DFT results

Crystal & Space group & System & Functional & Remark & Result & lab value \\
\hline
monoclinic Cu2MgGeTeSe3 & Cm & - & r2SCAN & - & a-axis lattice thermal conductivity at 300 K (r2SCAN, phonon BTE) 4.40 W m⁻¹ K⁻¹; lattice contribution to the thermal conductivity along b at 300 K (Boltzmann transport, r2SCAN meta-GGA) 4.75 W m⁻¹ K⁻¹; c-axis κ_lat at 300 K from first-principles Boltzmann transport (r²SCAN) 4.14 W m⁻¹ K⁻¹; phonon mean free path at which the normalized cumulative κL reaches 0.5 (BTE with r2SCAN, T = 300 K) 110.8 nm; direction-averaged phonon thermal conductivity of the isotopically pure crystal at 300 K from the Boltzmann transport equation with r2SCAN 4.44 W m⁻¹ K⁻¹; proportion of the scattering of heat-conducting phonons due to four-phonon processes at 300 K with the r²SCAN meta-GGA 14.4 % & - \\
SrW2O6 & C2/m & - & r2SCAN+U & - & Λ50 (r2SCAN+U phonon BTE, 300 K) 22.3 nm; 4-phonon to total scattering rate ratio τ_4ph⁻¹/τ_tot⁻¹ for heat-carrying modes (phonon BTE, r2SCAN+U, 300 K) 6.0 % & - \\
aragonite calcium carbonate & - & - & strained cells' stresses (r2SCAN) & - & longitudinal elastic constant supplied to AMSET 129 GPa & - \\
monoclinic Tb2Fe12P7 & Pm & - & r2SCAN & - & formation energy per atom -0.56 eV atom⁻¹ & - \\
tetragonal ordered Cd0.5Zn0.5Te & I-42d & - & HSE06 & - & calculated band-gap energy 1.88 eV & - \\
scheelite-type AgTcO4 & I41/a & - & HSE06 & - & calculated minimum direct energy gap 2.93 eV & - \\
monoclinic BaSrCoN2 & C2/m & (100) surface plane & r2SCAN & - & ionisation energy 1.94 eV & - \\
Ruddlesden-Popper distrontium titanate & - & - & r2SCAN, quasi-harmonic to first order & - & αV/3 at 300 K (r2SCAN) 11.0 10⁻⁶/K; average linear thermal expansion coefficient from 300 to 1000 K calculated with r2SCAN 12.3 10⁻⁶/K; r2SCAN Grüneisen parameter γ at 300 K 1.80; r2SCAN thermal pressure coefficient at 300 K 4.47 MPa/K & linear thermal expansion coefficient 12.7 10⁻⁶/K (K2NiF4 type, along c, 298 to 1273 K) \\
rhombohedral ZnAl4 & R-3m & - & r2SCAN & - & resistivity ρ at 300 K 3.4 micro-ohm cm & - \\
Ca2BiScO6 & P21/c & - & r2SCAN & - & ion-clamped dielectric constant 4.44; lowest optical phonon frequency ω_opt(Γ) 86 cm^-1; maximum phonon frequency ω_max at Γ (with NAC) 686 cm^-1; mean polar phonon frequency 157 cm^-1 & - \\
cubic Sc4Os7Ge6 & Im-3m & - & PBEsol & - & formation energy per atom -0.47 eV atom⁻¹ & - \\
tetragonal Na2HgGeO4 & I-4 & - & r2SCAN & without LO-TO splitting & highest phonon wavenumber at q = 0 (without LO–TO splitting) 731 cm^-1 & - \\
SmTi4N6 & C2/m & - & r2SCAN & - & formation energy per atom -1.55 eV atom⁻¹ & - \\
hexagonal Laves phase VBe2 & - & - & r2SCAN & - & transport spin polarization (negative if minority spins dominate) 0.00 %; lowest plasma frequency ωp along any direction 2.76 eV; largest plasma energy ħω_p along any direction 2.92 eV; resistivity–MFP product 15.4 10⁻¹⁶ Ω m²; best-axis resistivity scaling figure of merit ρ0 × λ 14.3 10⁻¹⁶ Ω m²; product of bulk resistivity and mean free path along the least favourable axis 18.1 10⁻¹⁶ Ω m² & - \\
wurtzite-kesterite copper zinc tin sulphide & - & - & r2SCAN & - & a-axis lattice thermal conductivity at 300 K (r2SCAN, phonon BTE) 8.90 W m⁻¹ K⁻¹; lattice contribution to the thermal conductivity along b at 300 K (Boltzmann transport, r2SCAN meta-GGA) 8.20 W m⁻¹ K⁻¹; c-axis κ_lat at 300 K from first-principles Boltzmann transport (r²SCAN) 8.50 W m⁻¹ K⁻¹; phonon mean free path at which the normalized cumulative κL reaches 0.5 (BTE with r2SCAN, T = 300 K) 187.7 nm; direction-averaged phonon thermal conductivity of the isotopically pure crystal at 300 K from the Boltzmann transport equation with r2SCAN 8.46 W m⁻¹ K⁻¹; four-phonon (4ph) share of scattering among the phonons responsible for heat transport at 300 K from the Peierls–Boltzmann equation in r2SCAN 17.0 % & Cu2ZnSnS4 (I-4): thermal conductivity 4.72 W/(m K) (300 K) \\
tetragonal La3S4 & I4/mmm & - & r2SCAN & - & bulk modulus 66 GPa & La3S4 (I-43d): bulk modulus 71.3 GPa (experimental value quoted in Table 1) \\
triclinic Hf3SnO8 & P1 & - & r2SCAN & - & calculated band-gap energy 4.27 eV & - \\
Cu3TaTe4 & P-43m & temperature: 300, mass of: Ta, mass: 28.0 & Boltzmann equation in r2SCAN, with Ta's mass set to 28 & - & relative coherence contribution to the lattice thermal conductivity at 300 K (BTE, r2SCAN, one element's mass changed) 1.12 %; relative weight of four-phonon processes in the scattering of heat-conducting phonons at 300 K after changing the mass of one atomic species (r2SCAN Boltzmann transport) 10.1 %; phonon mean free path at 50% cumulative lattice thermal conductivity at 300 K (BTE, r2SCAN, one element's mass changed) 75.0 nm; a-axis lattice thermal conductivity κ_lat at 300 K with mass substitution on one element (r2SCAN, phonon BTE) 4.88 W m⁻¹ K⁻¹; phonon thermal conductivity along the b axis at T = 300 K from r²SCAN Boltzmann transport calculations with the mass of one atomic species modified 4.88 W m⁻¹ K⁻¹; κL along c at 300 K (r2SCAN BTE, mass of one atomic species changed) 4.88 W m⁻¹ K⁻¹ & - \\
cubic CaP (calcium monophosphide) & Fm-3m & - & r2SCAN & - & calculated density 2.35 g/cc; energy above the convex hull of competing phases 463 meV per atom; cohesive energy (E_coh) 3.57 eV atom⁻¹; density of states at the Fermi level 1.05 per eV per atom & - \\
orthorhombic NaB3H8 (sodium octahydridotriborate) & Pmn21 & (210) surface plane & r2SCAN+rVV10 & - & surface energy per unit area 0.23 J m-2 & - \\
tetragonal LaNi2P2 & I4/mmm & - & r2SCAN & - & fraction of the positive contribution to thermal expansion canceled by modes with negative Grüneisen parameters at 300 K (r2SCAN) 11 %; αV/3 at 300 K (r2SCAN, full QHA) 8.5 10⁻⁶/K & - \\
CaTeO4 & Pbcn & - & r2SCAN & - & magnetization M 0.00 μ_B/atom & - \\
tetragonal LaRhIn5 & P4/mmm & (101) surface plane & r2SCAN & - & surface energy per unit area 1.01 J m-2 & - \\
monoclinic Cu2ZnSiSe2S2 & C2 & - & r2SCAN & - & volume 19.5 Å³/atom & - \\
tetragonal CsLiZnTe2 & I-4m2 & - & an optimally tuned hybrid with spin-orbit coupling & - & calculated band-gap energy 2.79 eV & - \\
Mg3Zn2Ga3 & Pmmm & - & r2SCAN & - & volume 17.4 Å³/atom & - \\
monoclinic CdBe2Se3 & Cc & - & phonons at Γ and the response to a field (r2SCAN) & - & static dielectric constant εs (AMSET input) 9.0; effective polar optical phonon energy 37 meV & - \\
monoclinic GeSe2 (germanium(IV) selenide) & C2/c & - & HSE06 & - & calculated band-gap energy 1.92 eV & GeSe2 (P21/c): band gap 2.74 eV (at an unstated temperature) \\
tetragonal ordered MgTe0.75S0.25 & P-4m2 & - & r2SCAN+rVV10 & - & calculated density 3.51 g/cc; energy above the convex hull of competing phases 46 meV per atom; cohesive energy (E_coh) 3.38 eV atom⁻¹ & - \\
Cu6Zn2Ge & P-1 & (122) surface & r2SCAN & - & surface energy per unit area 1.20 J m-2 & - \\
trigonal BaCu2GeSe4 & P3121 & - & r2SCAN+rVV10 & - & elastic shear modulus 27 GPa; modulus of elasticity 70 GPa & - \\
Ag2CdSiSeS3 & Cm & - & r2SCAN+rVV10 & - & calculated density 4.87 g/cc; energy above the convex hull of competing phases 27 meV per atom; cohesive energy (E_coh) 3.56 eV atom⁻¹ & - \\